Simulation summary

ordered Hf$_{0.25}$Zr$_{0.75}$O$_2$ [C2/m, no. 12], pressure: 8 GPa by GGA-PBEsol (remark: doubtful) -> orientationally averaged effective hole mass (harmonic average) 0.695 m_e
ZrSe2 [Fm-3m] by GGA-PBE -> ⟨v$_F$⟩ 3.281 10⁵ m/s
Ga$_5$NSb$_4$ [Imm2, no. 44] by MACE-MPA-0 (machine-learned potential) -> lowest zone-centre optic mode frequency (negative when imaginary) -73.01 cm-1
KLiBi2O6 [R3m], on the lattice of KLiNb2O6 by DFT-LDA -> near-Fermi-level density of states (DOS, window half-width ≈ 0.2 eV) 1.019 states/eV per atom
CuAu-ordered GaP$_{0.5}$As$_{0.5}$ by PET-OMAD-S (machine-learned potential) -> E$_f$ -0.35 eV per atom
ZrNb6N7 [R-3m] by GGA-PBEsol -> near-Fermi-level density of states (DOS, window half-width ≈ 0.4 eV) 0.448 states/eV per atom
ordered Si$_{0.5}$Ge$_{0.5}$ [R$\bar{3}$m, no. 166], (0001) biaxial strain, ε = +0.75% by PW91 (remark: doubtful: the gap is so narrow that the bands may be inverted) -> conduction-band effective mass 0.04 m_e
MnKH$_3$ [Pm$\bar{3}$m, no. 221] by PW91 -> computed bandgap 1.08 eV
Al2TaNbO8 [Cm], +2.4% biaxial strain in the (001) plane by GGA-PBEsol -> cell parameter a 12.45 Å, b lattice parameter 3.865 Å, c 6.390 Å, D$_{calc}$ 5.181 g/cm³, average nearest-neighbor distance ⟨d$_{NN}$⟩ 1.876 Å, shortest Ta nearest-neighbour distance 1.811 Å
h-BN [P6$_3$/mmc, no. 194], (0001) biaxial strain, ε = -2.4% by r²SCAN -> computed direct band gap 4.388 eV; vs measured: BN (hexagonal (layered), P63/mmc): smallest direct gap = 6.42 eV (film, 300 K, photocurrent excitation spectroscopy)
ordered Al$_{0.5}$In$_{0.5}$Sb [P$\bar{4}$m2, no. 115], +1.5% [001] uniaxial strain, lateral dimensions fixed by DFT-LDA -> lowest zone-centre optic mode frequency (negative when imaginary) 50.00 cm-1
ordered Hf$_{0.5}$Zr$_{0.25}$Ti$_{0.25}$O$_2$ [Cmmm, no. 65], (010) biaxial strain, ε = -2.4% by HSEsol -> computed bandgap 4.34 eV
AlZnC [F$\bar{4}$3m, no. 216] by MACE-MPA-0 (machine-learned potential) (remark: doubtful: the cell is unstable against strain in DFT) -> elastic tensor component C$_{11}$ 202.6 GPa, elastic tensor component C$_{12}$ 88.42 GPa, elastic tensor component C$_{44}$ -747.5 GPa
ordered MoS$_{1.25}$Se$_{0.75}$ [Cm, no. 8], (100) biaxial strain, ε = -2.4% by vdW-DF2 -> orientationally averaged effective hole mass (harmonic average) 1.143 m_e, strain energy 15.93 meV atom⁻¹, average of the two in-plane principal stresses (tension taken as positive) -5.080 GPa
TaWCSi [R3m], +2% biaxial strain in the (0001) plane by r²SCAN -> near-Fermi-level density of states (DOS, window half-width ≈ 0.2 eV) 0.688 states/eV per atom, ⟨v$_F$⟩ 4.222 10⁵ m/s
ordered Ga$_{0.8}$Al$_{0.2}$P$_{0.2}$As$_{0.8}$ [Cm, no. 8] by GGA-PBEsol -> cell parameter a 13.17 Å, b lattice parameter 3.973 Å, c 9.730 Å, D$_{calc}$ 4.770 g/cm³, average nearest-neighbor distance ⟨d$_{NN}$⟩ 2.414 Å, lattice angle β of the conventional cell 119.5 degrees
PbCa$_2$O$_4$ [Pbam, no. 55] by BLYP -> orientationally averaged effective hole mass (harmonic average) 1.901 m_e
Ta2NbAsO10 [Pm], at 15 GPa by AM05 -> computed bandgap 0.16 eV
InGa2AlO6 [R3], -4.5% biaxial strain in the (0001) plane, other dimensions held by HSE06@PBE -> computed direct band gap 5.378 eV
Sc5Al3N8 [Pm], -1.6% biaxial strain in the (001) plane by GGA-PBE -> cell parameter a 5.275 Å, b lattice parameter 3.040 Å, c 10.27 Å, D$_{calc}$ 4.274 g/cm³, average nearest-neighbor distance ⟨d$_{NN}$⟩ 2.123 Å, shortest Al nearest-neighbour distance 2.031 Å
GeSi$_2$O$_6$ [C222, no. 21], (001) biaxial strain, ε = +2.4% by rigid-ion Morse (force field) -> strain energy 6.825 meV atom⁻¹, average of the two in-plane principal stresses (tension taken as positive) 3.038 GPa
ZnO [P4$_2$/mnm, no. 136], [001] axis strained uniaxially by -1% by GGA-PBE (remark: doubtful) -> orientationally averaged electronic relative permittivity ε$_r$,∞ 5.205, long-wavelength index of refraction (isotropic average) 2.281; vs measured: unstrained ZnO (phase not stated): refractive index = 1.99 (powder, pigment, direction-averaged); unstrained ZnO (wurtzite, P63mc): electronic permittivity = 3.75
ScLuO$_2$Br$_2$ [P4mm, no. 99] by PBE+D3(BJ) (remark: without LO-TO splitting) -> highest Γ-point phonon frequency 582 cm-1
Ga$_3$Au [Amm2, no. 38] by GGA-PBEsol -> near-Fermi-level density of states (DOS, window half-width ≈ 0.2 eV) 0.354 states/eV per atom, ⟨v$_F$⟩ 10.51 10⁵ m/s
NaK$_2$AsCl$_6$ [Fm$\bar{3}$m, no. 225], pressure: 2 GPa by r²SCAN -> conduction-band effective mass 0.54 m_e
LiAg [P3m1], +3% uniaxial strain along [11-20] by DFT-LDA -> near-Fermi-level density of states (DOS, window half-width ≈ 0.2 eV) 0.343 states/eV per atom, ⟨v$_F$⟩ 9.348 10⁵ m/s
BaCaTi2O6 [P4/mmm], +1% biaxial strain in the (001) plane by GGA-PBEsol -> lowest zone-centre optic mode frequency (negative when imaginary) -181.9 cm-1
anatase-type SnO$_2$, (100) biaxial strain, ε = -1.5% by GGA-PBEsol -> computed direct band gap 2.057 eV; vs measured: unstrained SnO2 (rutile, P42/mnm): band gap = 3.5 eV
NbScCa$_2$O$_6$ [P4/mmm, no. 123] by HSE -> computed bandgap 2.48 eV
Hf2Si2SeS [P4mm], +0.5% uniaxial strain along [001] by MACE-MPA-0 (machine-learned potential) -> volume 17.4 A^3/atom
Nb$_2$Ta$_4$N$_3$ [Cm, no. 8], (001) biaxial strain, ε = +1% by r²SCAN -> near-Fermi-level density of states (DOS, window half-width ≈ 0.2 eV) 0.347 states/eV per atom, strain energy 3.672 meV atom⁻¹, average of the two in-plane principal stresses (tension taken as positive) 4.683 GPa
GaInScN$_3$ [P3m1, no. 156], [1$\bar{1}$00] axis strained uniaxially by +2.25% by PET-MAD-S 1.6 (machine-learned potential) -> volume 13.9 A^3/atom